Computed values

When NbMoO5 (Amm2) (+1% biaxial strain in the (010) plane) is calculated with PBEsol (remark: doubtful), the net magnetic moment is 0.08 μB/atom.
When a nanosheet of TiVO<sub>4</sub> (-0.75% in-plane uniaxial strain perpendicular to the shortest lattice vector) is calculated with PBE, the net magnetic moment is 0.17 μB/atom.
We ran PBE+U on triclinic Rb<sub>4</sub>NiSi<sub>2</sub>O<sub>7</sub> (P-1, No. 2) and found that its net magnetic moment is 0.14 μB/atom.
When hexagonal Ba<sub>3</sub>Ni<sub>2</sub>MoO<sub>9</sub> (P6<sub>3</sub>/mmc, No. 194) is calculated with r²SCAN, the net magnetic moment is 0.13 μB/atom.
We ran LDA on hexagonal Hf<sub>3</sub>Co<sub>3</sub>GeSi<sub>2</sub> (P-6, No. 174) and found that its net magnetic moment is 0.00 μB/atom.
When tetragonal MnWAl<sub>2</sub> (P4/mmm, No. 123) (at the lattice parameters of MnFeAl<sub>2</sub>) is calculated with PBEsol, the net magnetic moment is 0.61 μB/atom.
We ran PBEsol on wüstite (FeO) (+4.5% [111] uniaxial strain) and found that its net magnetic moment is 2.00 μB/atom.
When cubic Os<sub>3</sub>Si (Fm-3m, No. 225) (at the lattice parameters of Mo<sub>3</sub>Si) is calculated with PBEsol (remark: doubtful), the net magnetic moment is 0.00 μB/atom.
When hexagonal Co<sub>2</sub>Pt<sub>2</sub>SiGe (P-6m2, No. 187) is calculated with PBE, the net magnetic moment is 0.32 μB/atom.
We ran PBEsol on rhombohedral CaCr<sub>4</sub>O<sub>8</sub> (R-3m, No. 166) and found that its net magnetic moment is 0.77 μB/atom.
When cubic Ba<sub>2</sub>MgIrO<sub>6</sub> (Fm-3m, No. 225) is calculated with LAK, the net magnetic moment is 0.30 μB/atom.
We ran r²SCAN on a nanosheet of MnPS<sub>3</sub> and found that its net magnetic moment is 0.78 μB/atom.
We ran PBE on tetragonal Sr<sub>2</sub>RuNbO<sub>6</sub> (P4/mmm, No. 123) (-1% [110] uniaxial strain) and found that its net magnetic moment is 0.12 μB/atom.
We ran PBEsol on full-Heusler Co<sub>2</sub>MnGa and found that its net magnetic moment is 1.02 μB/atom. When it is measured, the saturation moment per atom is 0.975 μB (L2_1 full Heusler, single crystal, 50 K, vibrating sample magnetometry).
We ran revPBE on orthorhombic FeCoB<sub>2</sub> (Pmn2<sub>1</sub>, No. 31) and found that its net magnetic moment is 0.29 μB/atom.
We ran PBEsol on orthorhombic MnNF (Pmn2<sub>1</sub>, No. 31) (-1% [001] uniaxial strain) and found that its net magnetic moment is 0.66 μB/atom.
We ran PBE on trigonal MgCuZn<sub>4</sub>O<sub>6</sub> (P3m1, No. 156) (pressure: 8 GPa) and found that its net magnetic moment is 0.03 μB/atom.
We ran r²SCAN on cubic Mn<sub>6</sub>AlSi (Pm-3, No. 200) (remark: doubtful) and found that its net magnetic moment is 1.10 μB/atom.
When orthorhombic EuFeC<sub>4</sub> (Pbam, No. 55) is calculated with PBE+U, the net magnetic moment is 0.81 μB/atom.
We ran vdW-DF-cx on hexagonal InVTe<sub>4</sub> (P-6m2, No. 187) and found that its net magnetic moment is 0.22 μB/atom.
When monoclinic GdLa<sub>3</sub>AsP<sub>7</sub> (Cc, No. 9) is calculated with PBE+U, the net magnetic moment is 0.58 μB/atom.
We ran r²SCAN on scacchite (MnCl<sub>2</sub>) (remark: not the ground state) and found that its net magnetic moment is 1.67 μB/atom.
We ran PBEsol on cubic BaSrCr<sub>2</sub>O<sub>6</sub> (Fm-3m, No. 225) (at the lattice parameters of BaSrMo<sub>2</sub>O<sub>6</sub>) and found that its net magnetic moment is 0.40 μB/atom.
We ran PBE on orthorhombic Ni<sub>4</sub>Zr<sub>2</sub>Si<sub>4</sub>Ge (Ibam, No. 72) and found that its net magnetic moment is 0.00 μB/atom.
We ran PBEsol on tetragonal NiFe (P4mm, No. 99) and found that its net magnetic moment is 1.59 μB/atom. In the lab, Fe0.5Ni0.5 (alloy, Fm-3m) shows a saturation moment per atom of 1.65 μB (magnetisation).
When CrFeHgZn (P4mm) (at 6 GPa) is calculated with RPBE (remark: not the ground state; doubtful: it relaxed to a cell whose proportions differ from the given one's by over 8%), the net magnetic moment is 1.53 μB/atom.
We ran PBEsol on CaCoSi2O6 (C2/c) (+2% uniaxial strain along [010]) and found that its net magnetic moment is 0.30 μB/atom.
We ran LDA on tetragonal Rb<sub>4</sub>FeSbCl<sub>12</sub> (P4/mmm, No. 123) (ε<sub>biax</sub> = -3% in the (001) plane, all other strains zero) and found that its net magnetic moment is 0.27 μB/atom.
When NiAs-type CrSb (P63/mmc) is calculated with LDA, the net magnetic moment is 1.26 μB/atom.
When trigonal Cs<sub>2</sub>HfTiBr<sub>6</sub> (P-3m1, No. 164) is calculated with PBEsol, the net magnetic moment is 0.20 μB/atom.
We ran TPSS on tetragonal YErV<sub>2</sub>O<sub>8</sub> (I-4, No. 82) (+3% (001) biaxial strain) and found that its net magnetic moment is 0.25 μB/atom.
We ran PBE on monoclinic LiCrSi<sub>2</sub>O<sub>6</sub> (C2/c, No. 15) (ferromagnetically ordered) and found that its net magnetic moment is 0.30 μB/atom.